Computed values

Na$_2$S$_2$O$_6$ in P321 / r2SCAN / net spin moment 0.00 μ_B/atom
CuGaAl in F-43m / r2SCAN / net spin moment 0.00 μ_B/atom
Ba$_2$SnI$_6$ in P-3 / r2SCAN+rVV10 / net spin moment 0.00 μ_B/atom
LaP$_3$O$_9$ in P2$_1$/c / r2SCAN / atomic volume 14.0 Å³ per atom [experiment: LaP3O9 (C2221): volume = 13.90 Å³/atom (diffraction)]
Tc$_2$B$_2$C in P6$_3$/mmc / r2SCAN / E$_f$ -0.29 eV/atom
SrCaInN in Cmcm, wavelength: 1064, thickness: 10 / PBEsol / CIELAB yellow-blue coordinate b* 0.00 / chroma 4 / integrated solar absorptance A$_{sol}$ of an optically flat surface 54 % / visible light transmittance of a film 10 nm thick 32 % / width of the energy window where the principal components of Re ε differ in sign 0.96 eV / polarization contrast in reflectance at 1064 nm 58 points
ordered ThSb$_{0.5}$As$_{0.5}$ in R-3m / PBEsol / net spin moment 0.00 μ_B/atom
In$_2$TeSe$_2$ in P3m1 / r2SCAN / atomic volume 30.8 Å³ per atom
KHgCl in Cmcm / r2SCAN / calculated band gap 0.00 eV
Sr$_2$La$_2$Sb$_3$ in I-4 / PBEsol, at 300 K with vibrations / PBEsol volume at 300 K including vibrational effects 33.13 Å³ per atom
CsTaP2O8 in C2/m / r2SCAN / calculated band gap 3.98 eV
BaLaAgTe3 in Cmcm / r2SCAN / static dielectric constant ε$_0$ 15.5
rhombohedral LaAlO$_3$ in R-3c, temperature: 300 / r2SCAN / r2SCAN-BTE phonon thermal conductivity at 300 K, maximised over all directions 11.40 W/(m K) / lowest directional κ$_L$ at 300 K (r2SCAN, phonon BTE) 9.36 W/(m K) / κ$_{ph}$ anisotropy ratio (max/min, 300 K, r2SCAN-BTE) 1.22 / mean κ$_{lat}$ at 300 K with no phonon–isotope scattering (r2SCAN phonon BTE) 10.05 W/(m K) / mean relative phonon linewidth at 300 K (BTE, r2SCAN) 2.1 % / relative coherence contribution to the lattice thermal conductivity at 300 K (BTE, r2SCAN) 7 %
Th5SiBi3 in P63/mcm, element: Bi / r2SCAN+rVV10 / electric field gradient V$_{zz}$ at the Bi site 10.76 10²¹ V/m² / bismuth quadrupole asymmetry parameter 0.43 / ²⁰⁹Bi quadrupole coupling constant 109.8 MHz / highest pure quadrupole resonance frequency of bismuth-209 18.0 MHz
ZrTiSb in P4/nmm / phonons alone in PBEsol, at 300 K / electron mean free path λ (300 K) 7.1 nm
Zn$_3$PF$_3$ in I4mm / r2SCAN+rVV10 / E$_f$ -1.72 eV/atom
CdO in P4$_2$/mnm / DD-r2SCANH with spin-orbit coupling / energy by which the lowest direct gap exceeds the band gap with the DD-r2SCANH functional 0.00 eV
La$_2$FePtO$_6$ in C2/m / r2SCAN / maximum magnetic moment on an individual atom 3.51 μ_B / magnetization 0.37 T / energy of the lowest non-ferromagnetic order relative to the ferromagnetic state 27 meV per magnetic atom
CaMgIn$_2$ in Fm-3m / PBEsol / atomic volume 24.5 Å³ per atom
LiScHf2N4 in I-4m2 / r2SCAN / shear modulus G 159.7 GPa / elastic modulus (E) 384 GPa
SrSiN2 in I-42d, gap: G0W0 / the Bethe-Salpeter equation (on r2SCAN's bands) / BSE binding energy of the lowest singlet exciton 0.460 eV / E(first bright exciton) − E(S$_1$) 0.000 meV / energy difference ΔE between the first non-dark singlet state and the lowest singlet state 0.000 meV / total oscillator strength of the lowest bright exciton 0.95 per nm³ / oscillator strength f of the lowest-energy bright exciton, maximized over light polarization 1.4 per nm³ / ΔE$_{ST}$ 77.4 meV
behoite (Be(OH)$_2$), gap: G0W0, wavelength: 157, thickness: 500 / r2SCAN+rVV10 with independent particles and G0W0's gap, at 157 nm / sub-direct-gap refractive index n(157 nm) 1.59 / double refraction at 157 nm (if that is longer than the direct-gap wavelength) 0.032
BaGe$_2$ in P-3m1 / r2SCAN / integrated solar absorptance A$_{sol}$ of an optically flat surface 55 % / localized surface plasmon resonance quality factor −ε$_1$/ε$_2$ at 555 nm 0.00 / spectral reflectance at 555 nm 45 % / visible light transmittance of a film 10 nm thick 26 % / polarization contrast in reflectance at 555 nm 5 points / ratio of the second-largest to the largest principal plasma energy 1
SbPSe$_3$ in Cc / r2SCAN+rVV10 / atomic volume 27.0 Å³ per atom